Computed values

Compound; Symmetry; Theory; Bulk modulus K [GPa]; expt.
orthorhombic Y-Fe-Co compound YFeCo; Imma; r2SCAN; 105; -
rhombohedral cadmium hafnium oxide (CdHfO3); R-3; r2SCAN; 156; -
tetragonal palladium bismuth selenide (Pd5BiSe2); I4/mmm; r2SCAN; 31; -
defect chalcopyrite Ga2ZnTe4; I-4; r2SCAN; 35; Ga2ZnTe4 (alloy, I-42m): bulk modulus 39.8 GPa (295 K, diamond-anvil X-ray diffraction to 12.1 GPa)
tetragonal BeMgGe2As4; I-4; r²SCAN+rVV10; 69; -
NaLiZnSe2; P3m1; r2SCAN; 37; -
tetragonal Sr4As2O; I4/mmm; PBEsol; 51; -
monoclinic Zn2Hg2Te3S; C2; r²SCAN+rVV10; 52; -
orthorhombic silver zinc indium telluride (AgZnInTe3); C222; r2SCAN; 45; -
Cr2B3; Cmcm; LDA; 332; -
cubic GeO2; I-43m; r2SCAN; 23; GeO2 (P42/mnm): bulk modulus 259 GPa (single crystal, ultrasonics)
tetragonal lead tin telluride (PbSnTe2); P4/mmm; r²SCAN+rVV10; 46; -
monoclinic VCrLaCaO6; Pc; r2SCAN; 192; -
YMgCo2Ni2; Imm2; r2SCAN; 122; -
rhombohedral Na2ZrO6H6; R-3; r²SCAN+rVV10; 37; -
Ge2TeSe; P21/m; r2SCAN; 23; Ge2TeSe (alloy, R3m): bulk modulus 43 GPa (synchrotron powder XRD in a diamond anvil cell)